Calculated properties

compound; symmetry; case; observed; theory; remark; result
ZnBeSe2; P-4m2; uniaxial [001] strain of +2%, laterally clamped; -; SOGGA; -; "strain-induced change in total energy 2.430 meV atom⁻¹; uniaxial stress (tension positive) 2.148 GPa"
Cu5TiSb; P4/mmm; -; -; HSE; -; theoretical E_gap 0.0 eV
Ti2SnTe6; P-31m; -; -; vdW-DF3-opt1; -; theoretical E_gap 0.0 eV
B2 RuAl; Pm-3m; -1.2% uniaxial strain along [001]; -; r2SCAN+SOC; -; "DOS within ~0.2 eV of EF 0.743 states/eV per atom; ⟨vF⟩ 5.778 10⁵ m/s; ħω_p (directional average) 7.927 eV; free-carrier plasma energy in the ab plane 7.911 eV; Drude ħω_p (c-axis component) 7.957 eV; (ρλ)_avg over directions 5.663 10⁻¹⁶ Ω m²"
Sn2Sr3O7; Cmmm; at the lattice parameters of Ba3Sn2O7; -; r²SCAN; -; theoretical lowest direct bandgap 2.598 eV
zirconium ditelluride; R-3m; (0001) in-plane biaxial strain of +0.5%; -; r2SCAN+D3(BJ); -; relative change in the (0001) interplanar spacing -0.246 %
Zn2HgMg2O5; R3m; -; -; r²SCAN; -; "D_calc 5.990 g/cm3; mean nearest-neighbor separation 1.983 Å; unit-cell edge length a 3.266 Å; c lattice constant 41.42 Å; mean distance d_avg of the 4 nearest atoms from the Hg site 2.240 Å"
PbSi3CGe3; Amm2; -; -; PET-OMAD-S (machine-learned potential); -; volume per atom 19 Å^3/atom
Ba2CaSe3; P-3m1; -; -; GGA-PBEsol; -; static k value 13
AlIn2P2As; P3m1; -; -; GGA-PBEsol; -; volume per atom 25 Å^3/atom
Sn2TaS2Se4; P3m1; -; -; rVV10; without LO-TO splitting; highest-frequency Γ mode without LO–TO splitting 309 cm-1
YMg2Si2; P4/mmm; (001) in-plane biaxial strain of -1.6%; -; HSEsol; -; theoretical E_gap 0.0 eV
SnZr4Ge; Imma; -; -; HSE; -; volume per atom 21 Å^3/atom
CsScS2; P63/mmc; -4.5% uniaxial strain along [1-100]; -; r²SCAN; -; "strain-induced change in total energy 13.24 meV atom⁻¹; uniaxial stress (tension positive) -3.626 GPa"
Zn2AuRu; Fm-3m; -; -; HSE; -; ΔEf -0.1 eV/atom
lutetium nickel borocarbide; I4/mmm; uniaxial [001] strain of +1.5%, laterally clamped; unstrained LuNi2B2C (I4/mmm): plasma energy = 4 eV (quoted from Bommeli et al. 1997), plasma energy = 3.3 eV (in the basal plane, infrared reflectance); r²SCAN; -; "DOS within ~0.2 eV of EF 0.494 states/eV per atom; ħω_p (directional average) 4.787 eV; free-carrier plasma energy in the ab plane 4.800 eV; Drude ħω_p (c-axis component) 4.762 eV; (ρλ)_avg over directions 9.624 10⁻¹⁶ Ω m²; basal-plane resistivity scaling figure of merit (ρ0λ) 9.796 10⁻¹⁶ Ω m²"
Sb2ZrO5; Cmc2_1; -; -; LC-ωPBE; -; theoretical E_gap 8.7 eV
ScMnNiPt; F-43m; on the lattice of ScMnRhPt; -; HISS; -; "DOS within ~0.2 eV of EF 0.209 states/eV per atom; spin polarization around the Fermi energy 84.78 %; highest spin magnetic moment among all atomic sites 4.513 μ_B"
Mg2Ba2Te3Se; Pm; -; -; PBEsol+D3(BJ); -; volume per atom 30 Å^3/atom
HfMoP; P-62m; on the lattice of HfTiP; -; HSE; -; DOS within ~0.2 eV of EF 0.309 states/eV per atom
B2PAs; P-4m2; external pressure of 16 GPa; -; HLE17; -; theoretical E_gap 1.8 eV
VGaNaO4; I-4; -; -; r²SCAN; -; highest spin magnetic moment among all atomic sites 0.797 μ_B
SnAlInLa; Pmmm; -; -; PET-OMAD-S (machine-learned potential); -; K0 64 GPa
LiZr2Mg2; I4/mmm; -; -; HSE12; doubtful: it relaxed to a cell whose proportions differ from the given one's by over 8%; "elastic modulus C33 78.28 GPa; elastic modulus C44 62.45 GPa; VRH Poisson's ratio 0.221; isotropic aggregate VP 5.480 km s⁻¹; isotropic aggregate VS 3.280 km s⁻¹; θD from the mean sound velocity 392.7 K"